First-principles data

formula; space group; theory; V/N [A^3/atom]; experiment
Al3As2Sb; No. 119; SevenNet-l3i5 (machine-learned potential); 26; -
molybdenum niobium arsenide (MoNbAs2); No. 164; PET-MAD-S 1.6 (machine-learned potential); 17; -
titanium molybdenum nitride (Ti5MoN6); No. 12; r²SCAN; 10; -
Ni3Fe intermetallic; No. 139; GGA-PBE; 11; Ni3Fe (Pm-3m): volume = 11.14 Å³/atom (diffraction)
tantalum tetratelluride (TaTe4); No. 124; GGA-PBEsol; 29; TaTe4 (P4cc): volume = 28.89 Å³/atom (diffraction)
germanium (Ge); -; r²SCAN; 23; volume = 22.63 Å³/atom (diffraction)
fcc lithium metal; -; MEAM (force field); 21; volume = 21.35 Å³/atom (diffraction)
TaNbTiVO8; No. 8; DFT-LDA; 12; -